Computed values

[PBEsol] Mg5SeTe4 in I-4m2: V/N = 31.8 A^3/atom
[PET-OMat-S (machine-learned potential)] WMo6 in R-3m: V/N = 15.8 A^3/atom
[GFN1-xTB (tight binding)] InB3P2As2 in Cm: V/N = 15.5 A^3/atom
[OFR2] Ti6Ga2As in P-62m: V/N = 16.1 A^3/atom
[PET-OMat-S (machine-learned potential)] Cs4Au2SbP in Amm2: V/N = 40.7 A^3/atom
[SCAN+rVV10] Bi3SbSe6 in Pm: V/N = 28.5 A^3/atom
[HSE06] TiPdCuAu in I-4m2: V/N = 15.0 A^3/atom
[PBEsol] Ag4In in I4/m: V/N = 17.5 A^3/atom
[r2SCAN+D4] CdI2-type silicon disulfide in P-3m1: V/N = 18.3 A^3/atom [expt.: SiS2 (I-42d): volume 21.34 Å³/atom (diffraction)]
[PET-OMat-S (machine-learned potential)] SrLa2Au in P4mm: V/N = 34.6 A^3/atom
[MS-B86bl] cinnabar mercury telluride (remark: doubtful: it relaxed to a cell whose proportions differ from the given one's by over 8%): V/N = 39.6 A^3/atom [expt.: HgTe (F-43m): volume 33.85 Å³/atom (diffraction)]
[SevenNet-0 (machine-learned potential)] Li2ClBr in P-4m2: V/N = 23.5 A^3/atom
[PET-MAD-S 1.6 (machine-learned potential)] Sn4SSe2Te in P2/m: V/N = 28.1 A^3/atom
[r2SCAN+SOC] CdGa4Sb4Se in R3m: V/N = 28.9 A^3/atom
[HSE06+D3] α-carbon tetrafluoride in C2/c, at 2 GPa (remark: doubtful: the pseudopotential, basis or grid may have caused an error): V/N = 11.3 A^3/atom [expt.: CF4 (C2/c) at ambient pressure: volume 13.32 Å³/atom (diffraction)]
[rSCAN] cubic aluminum antimonide: V/N = 29.5 A^3/atom [expt.: volume 28.86 Å³/atom (diffraction)]
[LDA] ZnSiP2 (zinc silicon phosphide) in P-4m2: V/N = 18.3 A^3/atom
[PET-OMat-S (machine-learned potential)] D022 niobium trialuminide: V/N = 16.0 A^3/atom
[MS2] Ru2Ni in P-3m1, +2.4% biaxial strain in the (0001) plane: V/N = 13.0 A^3/atom
[PET-MAD-S 1.6+D3(BJ) (machine-learned potential)] 3R-molybdenum disulfide, +1% uniaxial strain along [1-100]: V/N = 17.9 A^3/atom [expt.: unstrained MoS2 (R3m): volume 17.73 Å³/atom (diffraction)]
[PET-OMAD-S (machine-learned potential)] NiAl in Pmmn: V/N = 11.9 A^3/atom [expt.: NiAl (Pm-3m): volume 11.96 Å³/atom (diffraction)]
[PET-MAD-S 1.6 (machine-learned potential)] antiperovskite Sc3InN in Pm-3m: V/N = 17.7 A^3/atom [expt.: volume 17.60 Å³/atom (diffraction)]
[MACE-MPA-0 (machine-learned potential)] Ti2V2Mn in I4/mmm: V/N = 14.0 A^3/atom
[MACE-MPA-0 (machine-learned potential)] Ba2Sb2O2Te3 in C2/m: V/N = 30.5 A^3/atom